First-principles data

## SrGe₂, (11-20) film, about 8 Å thick, with Na for the outermost Sr
GGA-PBE results
density of states N(E) averaged over approximately EF ± 0.2 eV: 0.215 states/eV per atom

## HfZrTiN3 [Imm2], (010) surface, 8.9 Å film
PET-MAD-S 1.6 (machine-learned potential) results
specific surface energy: 1.4 J/m2

## C11b Al₂Fe(100) surface, 4.5 Å film
LDA results
remark: doubtful
specific surface energy: 2.9 J/m2

## Mg3Si2GeN3P3 [P31m]
MACE-MPA-0 (machine-learned potential) results
θD from elastic constants: 497.9 K

## CdSb(010) surface [Pbca, No. 61], 8.4 Å film
r²SCAN results
electron affinity: 3.7 eV

## CdZn3Te4 [P3m1], neutral Cd interstitial, 32-atom cell, from the pure elements
r²SCAN results
remark: doubtful: it includes the strain energy of another functional's geometry
defect formation enthalpy ΔHf: 2.2 eV

## M'-TaYO₄(010) surface, 5.5 Å film
r2SCAN+D3(BJ) results
theoretical bandgap energy: 5.3 eV
observed: TaYO4 (P2/c): optical gap 5.1 eV (at an unstated temperature, from absorption and luminescence, on a powder)

## W₃NbSe₈ [Pmm2, No. 25]
r2SCAN+D3(BJ) results
density of states N(E) averaged over approximately EF ± 0.4 eV: 0.265 states/eV per atom